Calculated properties

cubic Ru3Pd [Pm-3m] / PET-OMAD-S (machine-learned potential) / atomic volume 13.6 A^3/atom
rhombohedral magnesium germanium nitride [R3m], -1.5% (0001) biaxial strain / DFT (PBEsol) / θ_D from the mean sound velocity 585.5 K
wurtzite ZnO [P63mc] / DFT (PBE) / hole effective mass (harmonic mean over directions) 0.471 m_0; vs expt.: hole mass 0.59 m_e (wurtzite, single value)
rhombohedral Li3Ga2 [R-3m] / PBEsol+D3(BJ) / DOS within ~0.2 eV of E_F 0.176 states/eV per atom
VZn3 [Pm-3m], at 2 GPa / DFT-LDA (remark: without LO-TO splitting) / highest phonon wavenumber at q = 0 (without LO–TO splitting) 295 cm-1
rhombohedral BaTiO3 [R3m], at 7.5 GPa / PET-OMAD-S (machine-learned potential) / atomic volume 12.1 A^3/atom; vs expt.: BaTiO3 (R3m) at ambient pressure: volume 12.83 Å³/atom (diffraction)
GaBAsSb [R3m], +1.6% biaxial strain in the (0001) plane / HSE06@PBE / theoretical electronic band gap 1.25 eV
cubic NiWMoAl [F-43m], lattice parameters set to TiWMoAl values / r2SCAN meta-GGA (remark: doubtful: the cells may be in different spin or electronic states, so their differences needn't come from the stated change) / net spin moment 0.25 μ_B/atom
zinc(II) selenide, uniaxial [001] strain of +1% / DFT (PBEsol) / calculated density 5.336 g/cc / average nearest-neighbour interatomic distance 2.444 Å / shortest Zn nearest-neighbour distance 2.444 Å / longest Zn bond length in the first coordination shell 2.444 Å / avg. transverse strain ε_T -0.369 %; vs expt.: unstrained ZnSe (F-43m): density 5.26 g/cm³ (300 K)
sphalerite-type cadmium selenide / HSEsol / theoretical electronic band gap 1.44 eV; vs expt.: band gap 1.7 eV (zincblende, 300 K)
L12 MgAg3 [Pm-3m], -0.8% biaxial strain in the (001) plane / WC / DOS within ~0.2 eV of E_F 0.271 states/eV per atom / average electron speed at the Fermi level 12.86 10⁵ m/s / ⟨σ_∥⟩ (tension positive) -0.554 GPa
B1 titanium monocarbide, under 6 GPa / r2SCAN meta-GGA / electron-phonon coupling strength λ 0.196 / electron mean free path at room temperature 25.59 nm
cubic ordered Cs0.25Na0.75I [Pm-3m] / DFT-LDA / θ_D from the mean sound velocity 133.8 K
SiGe [P-3m1] / r2SCAN meta-GGA / lattice constant a 3.907 Å / lattice constant c 6.458 Å / calculated density 3.918 g/cc / average nearest-neighbour interatomic distance 2.396 Å / shortest Si nearest-neighbour distance 2.379 Å / longest Si bond length in the first coordination shell 2.413 Å
tetragonal IrCuGa2 [P4/mmm] / PET-OMAD-S (machine-learned potential) / atomic volume 13.5 A^3/atom
δ′-NbN [P63/mmc], -1% biaxial strain in the (0001) plane / DFT (PBE) (remark: without LO-TO splitting) / highest phonon wavenumber at q = 0 (without LO–TO splitting) 648 cm-1